Computed values

Calculations on zinc blende aluminum monophosphide (F-43m) ([110], [001] shear strain component = +2.25%) with GFN1-xTB (tight binding) (remark: without LO-TO splitting) yield a top zone-centre optical mode of 376 cm⁻¹. As measured, unstrained AlP (zincblende, F-43m) has a zone-centre TO phonon of 439.4 cm⁻¹ (single crystal).
Calculations on GeZr2O6 (C222) with MACE-MPA-0 (machine-learned potential) (remark: without LO-TO splitting) yield a top zone-centre optical mode of 865 cm⁻¹.
Calculations on YHF (F-43m) with PBE (remark: without LO-TO splitting) yield a top zone-centre optical mode of 922 cm⁻¹.
Calculations on an atomically thin sheet of NbSnS4 with CHGNet 0.3.0 (machine-learned potential) (remark: without LO-TO splitting) yield a top zone-centre optical mode of 301 cm⁻¹.
With PBEsol, we obtain for SrNb2O6 (P4/mmm) (+1.5% biaxial strain in the (001) plane) (remark: without LO-TO splitting) a top zone-centre optical mode of 863 cm⁻¹.
With optB88-vdW, we obtain for tungsten(VI) sulfide (Pm-3m) (biaxially strained by +2.4% in the (111) plane) (remark: without LO-TO splitting) a top zone-centre optical mode of 346 cm⁻¹.
With PBE, we obtain for an atomically thin sheet of hafnium(IV) sulfide (strained +2.25% along both in-plane axes) (remark: without LO-TO splitting) a top zone-centre optical mode of 304 cm⁻¹.
With PBEsol, we obtain for MoAg (Cmmm) ([010], [100] shear strain component = +0.75%) (remark: without LO-TO splitting) a top zone-centre optical mode of 211 cm⁻¹.
With MACE-MPA-0 (machine-learned potential), we obtain for Pb2SnTiO6 (P4/mmm) (remark: without LO-TO splitting) a top zone-centre optical mode of 725 cm⁻¹.
Calculations on wurtzite CdTe (P63mc) with PBE (remark: without LO-TO splitting) yield a top zone-centre optical mode of 134 cm⁻¹. Experimentally, CdTe (F-43m) has a highest zone-centre phonon of 141 cm⁻¹ (Raman scattering).
With MACE-MPA-0 (machine-learned potential), we obtain for ordered EuS0.5Te0.5 (P4/mmm) (remark: without LO-TO splitting) a top zone-centre optical mode of 154 cm⁻¹.
Calculations on TaWMo2Se8 (Pmm2) with GFN1-xTB (tight binding) (remark: without LO-TO splitting) yield a top zone-centre optical mode of 292 cm⁻¹.
With PBEsol, we obtain for ScAlO3 (R-3c) (remark: without LO-TO splitting) a top zone-centre optical mode of 753 cm⁻¹.
With PET-MAD-S 1.6 (machine-learned potential), we obtain for zinc-blende ZnS (F-43m) (+2.25% shear strain between [001] and [110]) (remark: without LO-TO splitting) a top zone-centre optical mode of 280 cm⁻¹. Experiment gives unstrained ZnS (F-43m) a highest zone-centre phonon of 277 cm⁻¹ (Raman scattering at room temperature).
Calculations on monoclinic InSe (C2/m) with PBE+D3(BJ) (remark: without LO-TO splitting) yield a top zone-centre optical mode of 212 cm⁻¹. Measurements on InSe (gamma (layered), R3m) find a highest zone-centre phonon of 227 cm⁻¹ (Raman).
With PET-OMat-S (machine-learned potential), we obtain for HfCrGa4 (Pmmm) (remark: without LO-TO splitting) a top zone-centre optical mode of 242 cm⁻¹.